Calculated properties

formula  space group  case  functional  volume [Å³ per atom]  experiment
HfReS2Se2  P3m1  -  PBE+D3(BJ)  20.5  -
AlCu  R-3m  -  DFT (PBE)  13.7  AlCu (C2/m): volume 14.03 Å³/atom (diffraction)
Ag3Cu3Sn2  Pmm2  +1% biaxial strain in the (001) plane  PET-OMAD-S (machine-learned potential)  16.2  -
YAg3Si2  P6/mmm  -  DFT (PBEsol)  18.1  -
NbW2MoS8  P3m1  -2% biaxial strain in the (0001) plane  PBE+D3(BJ)  17.0  -
SnTiO2Se  Pmm2  -  DFT (PBE)  19.1  -
Mg2Ir5CoB2  P4/mbm  -  DFT (PBE)  13.0  -
CuBS2  I-42d  -1.2% biaxial strain in the (001) plane  PET-OMAD-S (machine-learned potential)  13.6  -